Calculated properties

crystal, symmetry, case, expt., functional, remark, calculated E_gap [eV]
monoclinic Ti2V2S7Se, "Pm, No. 6", -, -, PBE+D3(BJ), -, 0.00
orthorhombic HfZrVN3, "Imm2, No. 44", "biaxial ε_∥ = +2%, (001) plane", -, LDA (VWN), -, 0.00
IrMn, P4/mmm, "+2.4% biaxial strain in the (001) plane, other dimensions held", -, SCAN, -, 0.00
vacancy-ordered double perovskite cesium hexachlorostannate(IV), "Fm-3m, No. 225", -, band gap 3.9 eV (vacancy-ordered double perovskite), GW (G0W0@PBE), -, 5.24
Sr2CuO2Br, R-3m, -, -, r²SCANh, -, 3.83
C15b MgCu4Sn, -, P = 8 GPa, -, revTPSS, -, 0.00
monoclinic NaNiSe2, "C2/c, No. 15", -, -, WC, -, 0.00
orthorhombic Ba3In2O3S3, "Imm2, No. 44", -, -, PBE+D3, -, 0.64
Pb2SnTiO6, Pmm2, -, -, LAK, -, 2.61
orthorhombic FeSb (iron monoantimonide), "Cmcm, No. 63", -, -, r2SCAN, -, 0.00
VWO5, I4mm, -, -, SCAN, -, 0.00
monoclinic InCuH2O2, "C2, No. 5", P = 12 GPa, -, r²SCAN+D4, -, 0.00
orthorhombic Cu3Zn5O8, "Amm2, No. 38", -, -, LDA, -, 0.00
tetragonal ErAgOS, "I-4m2, No. 119", -, -, r2SCAN, -, 0.00
orthorhombic HfTi3O8, "C222, No. 21", -, -, GFN1-xTB (tight binding), -, 1.62
CaHBr, P4/nmm, +2% biaxial strain in the (001) plane, -, GW (G0W0@PBE), -, 5.99
tetragonal PbTiO3 (lead titanium oxide), "I4/mcm, No. 140", P = 4 GPa, -, PBE, -, 1.55
trigonal InGa3S4, "P3m1, No. 156", under uniaxial strain of +3% in the [1-100] direction, -, GLLB-SC, -, 1.82
beta-NaS, P63/mmc, +0.5% uniaxial strain along [0001], -, HSE06, -, 2.35
tetragonal germanium oxide, -, -, "band gap 4.68 eV (rutile, 10 K, optical absorption)", GW (G0W0@PBEsol), -, 3.09
monoclinic Cd4SeTe3, "Cm, No. 8", "46% unlike-species pairs, Cm ordering", -, HSE06, -, 1.48
C54 RuAl2, -, -, "band gap 0.3 eV (polycrystal, 95% dense, Arrhenius fit of resistivity above 500 K)", PBEsol, doubtful: the gap is so narrow that the bands may be crossed or inverted, 0.07
low cristobalite (silicon dioxide), -, -, "SiO2 (quartz, P3121): band gap 9.0 eV (approximate)", WC, -, 5.74
trigonal VSn2S6, "P-3m1, No. 164", P = 2 GPa, -, HSEsol, -, 0.00
orthorhombic CsPbBr3, Pnma, -, -, WC, -, 2.75
BeO, P42/mnm, "+2% biaxial strain in the (001) plane, other dimensions held", unstrained BeO (P63mc): band gap 10.6 eV, GW (G0W0@PBE), -, 9.58
orthorhombic AsNbSe4, "Cmmm, No. 65", -, -, r2SCAN, -, 0.00
WFe2B3, C2/m, -, -, PBE, -, 0.00
monoclinic SnGe3Te4, "C2/m, No. 12", -, -, PBEsol, doubtful: the gap is so narrow that the bands may be crossed or inverted, 0.12
tetragonal GeSi3O8, "P-4, No. 81", "biaxial ε_∥ = +0.5%, (001) plane", -, PBEsol, -, 5.20
rhombohedral CdHgS2, "R3m, No. 160", -, -, PBE+rVV10L, doubtful: so small a gap may close between the k-points, 0.10
monoclinic MgZnO2, "Cm, No. 8", under uniaxial strain of +1.5% in the [100] direction, Mg0.5Zn0.5O (alloy): band gap 4.5 eV (film), PBE0@PBE, -, 4.30